Computed values

The (001) surface plane of La2SO6 (C2/c) (4.0 Å thin film) was studied in MACE-MPA-0 (machine-learned potential), where its surface formation energy equals 0.78 J m-2.

Within PBEsol, tetragonal SiS2 (I-42d) is found to have a unit cell dimension a of 5.502 Å and a cell length c of 8.605 Å. In experiments on it, a = 5.42, c = 8.718 Å (diffraction).

Within PBE, Li4Zn4As3P (P-43m) is found to have a polycrystalline longitudinal elastic wave velocity v_l of 5.094 km s⁻¹, an aggregate shear-wave velocity V_S of 3.126 km s⁻¹ and an elastic-constant Debye temperature T_D of 397.6 K.

Within PET-MAD-S 1.6 (machine-learned potential), K4AgAuSb2 (C2/m) is found to have a bulk modulus B_0 of 17 GPa.

Within PET-OMAD-S (machine-learned potential), ordered W0.5Mo0.5N (P3m1) is found to have a C44 of 56.57 GPa.

Within r2SCAN, Fe2HfO4 (Fd-3m) is found to have a total magnetic moment per atom of 1.14 μ_B/atom.

A (010) slab of CoPtSi2 (around 12 Å in thickness, indices relative to the ordered structure's axes, outermost Pt exchanged for Pd) was studied in PBEsol, where its work function φ equals 4.46 eV.

Within r2SCAN, a sheet of WMoO6 (Amm2) (1 layer) (remark: doubtful) is found to have an E_vac − E_CBM of 8.05 eV.

The (001) surface plane of fcc Pt (9.9 Å thin film) was studied in PBE+SOC, where its electronic DOS in a window of about ±0.2 eV centered on the Fermi energy equals 1.684 states/eV per atom.

Zn18Te17Cl (R3m) was studied in HSE06, where its theoretical widest DOS gap near the Fermi level E_F equals 1.631 eV, its theoretical ε(lowest unoccupied) − ε(highest occupied) equals 0.000 eV and its maximum spin magnetic moment on a single atom equals 0.058 μ_B.

A freestanding sheet of MoSTe (P6_3mc) (5-layer stack) was studied in LDA, where its cleavage energy E_cl equals 0.55 J m-2.

Within PBEsol, the (110) surface plane of ordered Mg0.75Zn0.25O (P4/mmm) (4.2 Å thin film) is found to have an ionisation energy of 4.91 eV.

A neutral vacant Ni site in NiS (P-3m1) (in the sulfur-rich limit, using a cell of 36 atoms) was studied in PET-OMat-S (machine-learned potential), where its formation enthalpy equals -0.54 eV.

Within PBEsol, the (11-20) surface plane of CoPd (R-3m) (5.3 Å thin film) is found to have a ⟨d_NN⟩ of 2.434 Å, a z_max − z_min of the slab's atomic positions of 4.055 Å and a minimum nearest-neighbour distance of 2.342 Å.

Within LDA, Hf3SSe3Te2 (Cm) (remark: doubtful: it includes the strain energy of another functional's geometry) is found to have an E_form of -1.24 eV per atom.

Within r2SCAN, Mn4Pt5Ni7 (Cmm2) is found to have an average volume per atom of 12.9 Å3/atom.